crystal, space group, system, functional, remark, result, expt.
Pt2PdSb2, R-3m, -2% uniaxial strain along [11-20], r2SCAN, -, length of lattice vector c 21.36 Å; density 12.37 g/cm³; mean nearest-neighbour (NN) spacing 2.652 Å; shortest Sb–neighbor distance in the first coordination shell 2.616 Å; largest Sb–ligand distance in the first coordination shell 2.819 Å; mean transverse normal strain 0.841 %, -
ZnO (zinc monoxide), -, +2.4% biaxial strain in the (10-10) plane, HSE06, -, length of lattice vector c 5.362 Å; density 5.491 g/cm³; mean nearest-neighbour (NN) spacing 1.994 Å; shortest O–neighbor distance in the first coordination shell 1.994 Å; largest O–ligand distance in the first coordination shell 2.010 Å; out-of-plane strain normal to (10-10) -2.496 %, "ZnO (wurtzite, P63mc): c = 5.207 Å (bulk, unstrained); unstrained ZnO (zincite, P63mc): density 5.606 g/cm³"
Ta2Sn2S5Se3, P3m1, at 3 GPa, r²SCAN+D3(BJ), doubtful, length of lattice vector c 23.09 Å, -
Ga4Cu2VZr, P4mm, -1.5% uniaxial strain along [100], r2SCAN, -, length of lattice vector c 8.452 Å; density 7.543 g/cm³; mean nearest-neighbour (NN) spacing 2.586 Å; shortest V–neighbor distance in the first coordination shell 2.629 Å; largest V–ligand distance in the first coordination shell 2.805 Å; mean transverse normal strain 0.494 %, -
RhKF6, R-3, -1% biaxial strain in the (10-10) plane, r2SCAN, -, length of lattice vector c 7.128 Å; density 3.811 g/cm³; mean nearest-neighbour (NN) spacing 1.986 Å; shortest K–neighbor distance in the first coordination shell 2.789 Å; largest K–ligand distance in the first coordination shell 2.922 Å; out-of-plane strain normal to (10-10) 0.755 %, unstrained RhKF6 (R-3): c = 7.36 Å (powder XRD)
CdPb4S4Te, I4/m, +0.5% uniaxial strain along [100], HSE06, -, length of lattice vector c 5.980 Å; density 7.307 g/cm³; mean nearest-neighbour (NN) spacing 2.797 Å; shortest Pb–neighbor distance in the first coordination shell 2.769 Å; largest Pb–ligand distance in the first coordination shell 3.381 Å; mean transverse normal strain -0.113 %, -
TiNb8, I4/mmm, -2.4% biaxial strain in the (100) plane, r2SCAN, -, length of lattice vector c 3.218 Å; density 8.340 g/cm³; mean nearest-neighbour (NN) spacing 2.822 Å; shortest Ti–neighbor distance in the first coordination shell 2.837 Å; largest Ti–ligand distance in the first coordination shell 2.837 Å; out-of-plane strain normal to (100) 2.658 %, -
kesterite copper zinc tin selenide, I-4, -2% uniaxial strain along [100], r2SCAN, -, length of lattice vector c 11.47 Å; density 5.657 g/cm³; mean nearest-neighbour (NN) spacing 2.437 Å; shortest Zn–neighbor distance in the first coordination shell 2.460 Å; largest Zn–ligand distance in the first coordination shell 2.460 Å; mean transverse normal strain 0.777 %, "unstrained Cu2ZnSnSe4 (I-4): a = 5.68, c = 11.36 Å, density 5.67 g/cm³"
NaP3, C2/m, -, PBEsol, doubtful, length of lattice vector c 5.942 Å; β (conventional cell) 112.3 deg, -
Mn4V3Si, R-3m, -2% uniaxial strain along [1-100], PBEsol, -, length of lattice vector c 19.75 Å; density 7.472 g/cm³; mean nearest-neighbour (NN) spacing 2.381 Å; shortest V–neighbor distance in the first coordination shell 2.365 Å; largest V–ligand distance in the first coordination shell 2.862 Å; mean transverse normal strain 0.599 %, -
Mo8Ta, I4/mmm, +1.5% biaxial strain in the (100) plane, r2SCAN, -, length of lattice vector c 3.219 Å; density 10.78 g/cm³; mean nearest-neighbour (NN) spacing 2.739 Å; shortest Ta–neighbor distance in the first coordination shell 2.790 Å; largest Ta–ligand distance in the first coordination shell 2.790 Å; out-of-plane strain normal to (100) -0.979 %, -
AlGaFe, I4mm, -, PBEsol, doubtful, length of lattice vector c 8.325 Å, -
Zn4AuPt3, P4/mmm, +0.5% uniaxial strain along [100], r2SCAN, -, length of lattice vector c 14.10 Å; density 14.84 g/cm³; mean nearest-neighbour (NN) spacing 2.669 Å; shortest Zn–neighbor distance in the first coordination shell 2.644 Å; largest Zn–ligand distance in the first coordination shell 2.886 Å; mean transverse normal strain -0.191 %, -
Au2Ag5, I4/mmm, +1% biaxial strain in the (100) plane, r2SCAN, -, length of lattice vector c 29.51 Å; density 12.62 g/cm³; mean nearest-neighbour (NN) spacing 2.860 Å; shortest Au–neighbor distance in the first coordination shell 2.860 Å; largest Au–ligand distance in the first coordination shell 2.970 Å; out-of-plane strain normal to (100) -0.781 %, -
ordered CdSe0.5Te0.5, P4/nmm, +1.5% uniaxial strain along [100], r2SCAN, -, length of lattice vector c 11.77 Å; density 6.921 g/cm³; mean nearest-neighbour (NN) spacing 2.827 Å; shortest Cd–neighbor distance in the first coordination shell 2.756 Å; largest Cd–ligand distance in the first coordination shell 3.199 Å; mean transverse normal strain -0.491 %, -
AlB2 (aluminium diboride), P6/mmm, -2% uniaxial strain along [1-100], r2SCAN, -, length of lattice vector c 3.268 Å; density 3.234 g/cm³; mean nearest-neighbour (NN) spacing 1.917 Å; shortest B–neighbor distance in the first coordination shell 1.699 Å; largest B–ligand distance in the first coordination shell 1.722 Å; mean transverse normal strain 0.184 %, "unstrained AlB2 (C32, P6/mmm): a = 3.01, c = 3.25 Å; unstrained AlB2 (P6/mmm): density 3.19 g/cm³ (298 K)"
TaCo2Si2, I4/mmm, -1.2% biaxial strain in the (100) plane, r2SCAN, -, length of lattice vector c 9.549 Å; density 9.593 g/cm³; mean nearest-neighbour (NN) spacing 2.301 Å; shortest Ta–neighbor distance in the first coordination shell 2.779 Å; largest Ta–ligand distance in the first coordination shell 3.012 Å; out-of-plane strain normal to (100) 1.034 %, -
PdPtRhCr, P4mm, +1.5% biaxial strain in the (100) plane, r2SCAN, -, length of lattice vector c 7.851 Å; density 13.02 g/cm³; mean nearest-neighbour (NN) spacing 2.664 Å; shortest Pd–neighbor distance in the first coordination shell 2.692 Å; largest Pd–ligand distance in the first coordination shell 2.869 Å; out-of-plane strain normal to (100) -0.820 %, -
Ti4NbCo5, P4/mmm, -1.6% biaxial strain in the (100) plane, PBEsol, -, length of lattice vector c 15.21 Å; density 7.606 g/cm³; mean nearest-neighbour (NN) spacing 2.509 Å; shortest Ti–neighbor distance in the first coordination shell 2.439 Å; largest Ti–ligand distance in the first coordination shell 2.529 Å; out-of-plane strain normal to (100) 2.302 %, -
Zn3Mg2SSe4, R3m, +3% biaxial strain in the (10-10) plane, r2SCAN, -, length of lattice vector c 51.27 Å; density 4.072 g/cm³; mean nearest-neighbour (NN) spacing 2.468 Å; shortest Zn–neighbor distance in the first coordination shell 2.366 Å; largest Zn–ligand distance in the first coordination shell 2.505 Å; out-of-plane strain normal to (10-10) -2.495 %, -
Al2Ga2Lu, I4/mmm, +1% biaxial strain in the (001) plane, r2SCAN, doubtful, length of lattice vector c 11.03 Å, -
AuLiRb2H6, I4/mmm, -1% uniaxial strain along [100], HSE06, -, length of lattice vector c 10.05 Å; density 3.855 g/cm³; mean nearest-neighbour (NN) spacing 1.937 Å; shortest H–neighbor distance in the first coordination shell 1.633 Å; largest H–ligand distance in the first coordination shell 1.777 Å, -
MoZr2Ge2, P4/mbm, +1% biaxial strain in the (100) plane, r2SCAN, -, length of lattice vector c 3.867 Å; density 7.802 g/cm³; mean nearest-neighbour (NN) spacing 2.632 Å; shortest Ge–neighbor distance in the first coordination shell 2.546 Å; largest Ge–ligand distance in the first coordination shell 2.863 Å; out-of-plane strain normal to (100) -0.998 %, -
ordered CdSe0.125Te0.875, Pmm2, -, r2SCAN, doubtful: two programs disagree under PBEsol, length of lattice vector c 12.98 Å, -
LuY2La3O9, P3m1, -0.75% biaxial strain in the (10-10) plane, r2SCAN, -, length of lattice vector c 17.73 Å; density 6.854 g/cm³; mean nearest-neighbour (NN) spacing 2.325 Å; shortest Y–neighbor distance in the first coordination shell 2.247 Å; out-of-plane strain normal to (10-10) 1.058 %, -
AlPtLaO6, P312, -2% biaxial strain in the (10-10) plane, r2SCAN, -, length of lattice vector c 5.109 Å; density 6.665 g/cm³; mean nearest-neighbour (NN) spacing 1.949 Å; shortest La–neighbor distance in the first coordination shell 2.385 Å; largest La–ligand distance in the first coordination shell 2.430 Å; out-of-plane strain normal to (10-10) 1.937 %, -
CuPtZr4, I422, +2% biaxial strain in the (100) plane, r2SCAN, -, length of lattice vector c 5.390 Å; density 8.650 g/cm³; mean nearest-neighbour (NN) spacing 2.775 Å; shortest Cu–neighbor distance in the first coordination shell 2.695 Å; largest Cu–ligand distance in the first coordination shell 2.876 Å; out-of-plane strain normal to (100) -2.447 %, -
Ta2LaGe2, I4/mmm, +1.5% biaxial strain in the (100) plane, r2SCAN, -, length of lattice vector c 12.40 Å; density 10.25 g/cm³; mean nearest-neighbour (NN) spacing 2.792 Å; shortest La–neighbor distance in the first coordination shell 3.203 Å; largest La–ligand distance in the first coordination shell 3.203 Å; out-of-plane strain normal to (100) -1.808 %, -
GeC (germanium carbide), P63/mmc, -1.2% uniaxial strain along [0001], r²SCAN+rVV10, doubtful: two programs disagree under rev-vdW-DF2, length of lattice vector c 7.120 Å, -
CrF6 (chromium(VI) fluoride), R-3, +0.75% biaxial strain in the (11-20) plane, r²SCAN+rVV10, doubtful: two programs disagree under rev-vdW-DF2, length of lattice vector c 12.97 Å, -
Ni2Ba3O6, I4/mmm, -1.6% biaxial strain in the (100) plane, r2SCAN, -, length of lattice vector c 21.24 Å; density 6.424 g/cm³; mean nearest-neighbour (NN) spacing 2.139 Å; shortest Ba–neighbor distance in the first coordination shell 2.668 Å; largest Ba–ligand distance in the first coordination shell 2.818 Å; out-of-plane strain normal to (100) 1.619 %, -
CoIr9Ru2, P4/mmm, +0.5% biaxial strain in the (100) plane, PBEsol, -, length of lattice vector c 11.43 Å; density 20.06 g/cm³; mean nearest-neighbour (NN) spacing 2.672 Å; shortest Co–neighbor distance in the first coordination shell 2.667 Å; largest Co–ligand distance in the first coordination shell 2.685 Å; out-of-plane strain normal to (100) -0.393 %, -